PET-OMAD-S (machine-learned potential) run on wurtzite CdTe (P63mc) finished: volume = 34.3 A^3/atom [lab value: CdTe (F-43m): volume = 34.01 Å³/atom (diffraction)]